Simulation summary

When KNi$_2$Hg$_9$ (space group P6/mmm) is calculated with GGA-PBEsol (remark: doubtful: it relaxed to a cell whose proportions differ from the given one's by over 8%; without LO-TO splitting), the highest-frequency Γ mode without LO–TO splitting is 248 cm^-1.
When YScGaN$_3$ (space group P3m1) (on the lattice of YScInN3) is calculated with PET-OMAD-S (machine-learned potential) (remark: without LO-TO splitting), the highest-frequency Γ mode without LO–TO splitting is 567 cm^-1.
We ran GGA-PBE on LiAlO$_2$ (space group R3m) (remark: without LO-TO splitting) and found that its highest-frequency Γ mode without LO–TO splitting is 751 cm^-1.
We ran GGA-PBEsol on Ga$_2$AlP$_3$ (space group P3m1) (remark: without LO-TO splitting) and found that its highest-frequency Γ mode without LO–TO splitting is 439 cm^-1.
We ran PET-OMAD-S (machine-learned potential) on LiInO$_2$ (space group R$\bar{3}$m) (+1.5% uniaxial strain along [0001]) (remark: without LO-TO splitting) and found that its highest-frequency Γ mode without LO–TO splitting is 470 cm^-1.
We ran PET-OMat-S (machine-learned potential) on ZrTa2IrCo8 (space group Cm) (remark: without LO-TO splitting) and found that its highest-frequency Γ mode without LO–TO splitting is 266 cm^-1.
We ran optB88-vdW on a sheet of ZrSe$_2$ (remark: without LO-TO splitting) and found that its highest-frequency Γ mode without LO–TO splitting is 249 cm^-1.
We ran PET-OMat-S (machine-learned potential) on K$_2$GeBr$_6$ (space group Fm$\bar{3}$m) (remark: without LO-TO splitting) and found that its highest-frequency Γ mode without LO–TO splitting is 212 cm^-1.
When Ge$_2$BiSb$_3$S$_8$ (space group C222) is calculated with PET-MAD-S 1.6 (machine-learned potential) (remark: without LO-TO splitting), the highest-frequency Γ mode without LO–TO splitting is 273 cm^-1.
When ordered Hf$_{0.5}$Ti$_{0.5}$Se$_2$ (space group P$\bar{4}$m2) is calculated with GGA-PBE (remark: without LO-TO splitting), the highest-frequency Γ mode without LO–TO splitting is 227 cm^-1.
When Ru$_3$Ni (space group P$\bar{6}$m2) is calculated with WC (remark: without LO-TO splitting), the highest-frequency Γ mode without LO–TO splitting is 277 cm^-1.
We ran PET-MAD-S 1.6 (machine-learned potential) on B2 W$_{0.5}$Mo$_{0.5}$ (+0.75% biaxial strain in the (001) plane) (remark: without LO-TO splitting) and found that its highest-frequency Γ mode without LO–TO splitting is 177 cm^-1.
When ZrTi$_6$N$_7$ (space group C2/m) is calculated with GFN1-xTB (tight binding) (remark: without LO-TO splitting), the highest-frequency Γ mode without LO–TO splitting is 477 cm^-1.
When Cs$_2$PdC$_2$ (space group P$\bar{3}$m1) (at 2 GPa) is calculated with PET-OMat-S (machine-learned potential) (remark: without LO-TO splitting), the highest-frequency Γ mode without LO–TO splitting is 1855 cm^-1. In the lab, Cs2PdC2 (P-3m1) at ambient pressure shows a highest zone-centre phonon of 1841 cm⁻¹ (powder, Raman).
We ran PET-OMat-S (machine-learned potential) on SnSi$_5$Ge$_6$ (space group Pm) (remark: without LO-TO splitting) and found that its highest-frequency Γ mode without LO–TO splitting is 391 cm^-1.
When fluorite-type CoSi$_2$ is calculated with GGA-PBEsol (remark: without LO-TO splitting), the highest-frequency Γ mode without LO–TO splitting is 345 cm^-1.
When ordered Mg$_{0.25}$Cd$_{0.5}$Zn$_{0.25}$O (space group Pm) is calculated with GGA-PBEsol (remark: without LO-TO splitting), the highest-frequency Γ mode without LO–TO splitting is 552 cm^-1.
When B20 NiSi (space group P213) is calculated with GGA-PBEsol (remark: without LO-TO splitting), the highest-frequency Γ mode without LO–TO splitting is 386 cm^-1. In the lab, NiSi (Pnma) shows a highest zone-centre phonon of 398 cm⁻¹ (film, Raman scattering at room temperature).
We ran rigid-ion Morse (force field) on rhombohedral BaTiO3 (space group R3m) (remark: doubtful; without LO-TO splitting) and found that its highest-frequency Γ mode without LO–TO splitting is 644 cm^-1. In the lab, BaTiO3 (R3m) shows a highest zone-centre phonon of 522 cm⁻¹ (single crystal, Raman scattering).
When Sr2GaSbO6 (space group P4/mmm) is calculated with GGA-PBE (remark: without LO-TO splitting), the highest-frequency Γ mode without LO–TO splitting is 702 cm^-1.
We ran GGA-PBEsol on ScAlO$_3$ (space group P4/mbm) (remark: without LO-TO splitting) and found that its highest-frequency Γ mode without LO–TO splitting is 885 cm^-1.
When Ru2PtNi (space group P2/m) is calculated with GGA-PBE (remark: without LO-TO splitting), the highest-frequency Γ mode without LO–TO splitting is 237 cm^-1.
When Cu$_2$S (space group Pn$\bar{3}$m) is calculated with GGA-PBE (remark: without LO-TO splitting), the highest-frequency Γ mode without LO–TO splitting is 417 cm^-1.
When Cd$_3$Mg$_3$S$_4$Se$_2$ (space group P3m1) is calculated with PET-OMAD-S (machine-learned potential) (remark: without LO-TO splitting), the highest-frequency Γ mode without LO–TO splitting is 374 cm^-1.